Calculations on K₂CaMg₂Te₄ (space group C2/m, monoclinic) with LDA yield an enthalpy of formation of -1.20 eV per atom.

Calculations on InGaAsP (space group I2₁2₁2₁, orthorhombic) with r2SCAN (remark: without LO-TO splitting) yield a highest phonon wavenumber at q = 0 (without LO–TO splitting) of 344 cm-1.

With PBEsol, we obtain for YScCuIn (space group F-43m, cubic) a second-order elastic constant C44 of 30.06 GPa, an unscreened plasma energy averaged over polarisation directions of 2.746 eV, a ρ × λ (directional average) of 18.74 10⁻¹⁶ Ω m², a Poisson's ratio (Hill) of 0.348, a polycrystalline longitudinal elastic wave velocity v_l of 4.296 km s⁻¹ and an aggregate shear-wave velocity V_S of 2.073 km s⁻¹.

Experiment gives Mg3N2 (Ia-3) a band gap of 2.8 eV. With PBEsol, we obtain for Mg₃N₂ (space group R-3c, rhombohedral) a calculated VBM–CBM gap of 1.23 eV.

With r2SCAN, we obtain for MgZnS2 (space group P-4m2) a calculated VBM–CBM gap of 3.24 eV.

With MACE-MPA-0 (machine-learned potential), we obtain for W₄Ru (space group I4/mmm, tetragonal) a lowest zone-center optical phonon frequency (negative if imaginary) of 82.48 cm-1.

With r2SCAN+D3(BJ)-ATM, we obtain for SrSnP₂O₈ (space group C2/m, monoclinic) (remark: without LO-TO splitting) a highest phonon wavenumber at q = 0 (without LO–TO splitting) of 1206 cm-1.

With r2SCAN+rVV10+SOC, we obtain for K4BaSnSe2Te2 (space group Pm) a V/N of 43.1 Å^3/atom.

Calculations on MgCdTe₂ (space group P-4m2, tetragonal) (biaxial ε_∥ = -1.2%, (001) plane) with GW (G0W0@r2SCAN) yield a calculated VBM–CBM gap of 2.71 eV.

With PBEsol, we obtain for BaBe₂PAs (space group I4mm, tetragonal) a polycrystalline shear modulus in the Voigt-Reuss-Hill approximation of 45.23 GPa, a modulus of elasticity (Hill average) of 111.1 GPa, a second-order elastic constant C11 of 148.9 GPa, a second-order elastic constant C12 of 20.96 GPa, a second-order elastic constant C13 of 40.93 GPa and a second-order elastic constant C33 of 112.1 GPa.

Calculations on Al₃AsSb₂ (space group P6₃mc, hexagonal) with PBEsol yield a V/N of 27.0 Å^3/atom.

Calculations on Y₂AgSi (space group Fm-3m, cubic) with WC (remark: without LO-TO splitting) yield a highest phonon wavenumber at q = 0 (without LO–TO splitting) of 230 cm-1.